When SrRh2SiGe (P4/nmm) is calculated with DFT-PBEsol, the volume is 18 Å3/atom.
We ran r2SCAN-L on Zr2TiS6 (C2/m) (remark: doubtful) and found that its effective mass of electrons is 0.82 mₑ.
When a thin film exposing the (110) face of ordered Ta0.5Nb0.5W0.5Mo0.5 (t ≈ 9 Å, outermost Mo atoms replaced with Co) is calculated with DFT-r2SCAN, the work function Φ is 4.4 eV.
We ran PET-OMat-S (machine-learned potential) on NbMnIrAl (F-43m) and found that its lowest Γ-point phonon frequency excluding acoustic modes (imaginary reported as negative) is 192.3 1/cm.
We ran DFT (LDA) on ordered Mg0.5Zn0.5Al2O4 (Amm2) (remark: doubtful: it includes the strain energy of another functional's geometry) and found that its E_mix (ref. MgAl2O4 and ZnAl2O4, both Cmcm) is -0.265 meV/atom.
When the (10-10) surface of beta-Nb2C (15.6 Å thick film) is calculated with r2SCAN+SOC, the calculated energy gap is 0.0 eV. Experiment gives bulk NbC0.5 (alloy, orthorhombic) a band gap of 0 eV (a metal, no gap).
We ran r2SCAN+D3(BJ) on a neutral Se vacancy (site 1 of 4) in InGa3Se4 (Pmm2) (32-atom cell, from the pure elements) (remark: doubtful: it includes the strain energy of another functional's geometry) and found that its E_form is 3.5 eV.
When a neutral Ag vacancy (site 1 of 6) in Ag6Al5 (Cm) (33-atom cell, Al-rich) is calculated with SevenNet-0 (machine-learned potential), the E_form is 0.3 eV.
When the (110) surface of RhCo4Ga5 (P4/mmm) (8.2 Å thick film) is calculated with DFT-HSE06, the magnetic moment per atom is 0.6 Bohr magnetons per atom.
When Nb substituting for Bi (site 2 of 2) in GeBi4Te7 (P-3m1) (1 in 12) is calculated with HISS, the calculated largest spacing between adjacent energy levels near the Fermi level is 0.407 eV, the calculated HOMO-LUMO energy gap ΔEHL is 0.000 eV, the total magnetization of the cell is 2 μ_B and the largest on-site spin moment is 1.795 μ_B. Experiment gives undoped GeBi4Te7 (layered, alternating Bi2Te3 quintuple and GeBi2Te4 septuple layers, PbBi4Te7 type, P-3m1) a band gap of 0.17 eV (single crystal, 23 K, ARPES).
When Mn2Fe4Ni (R-3m) is calculated with MEAM (force field), the G_VRH is 46.50 GPa, the E_Hill is 127.4 GPa, the elastic modulus C11 is 250.2 GPa, the elastic modulus C12 is 130.8 GPa, the elastic modulus C13 is 111.3 GPa and the elastic modulus C33 is 264.3 GPa.
We ran DFT-PBEsol on silver on the indium site (AgIn) in roquesite (CuInS2) (1/8 substitution) and found that its calculated HOMO-LUMO energy gap ΔEHL is 0.000 eV.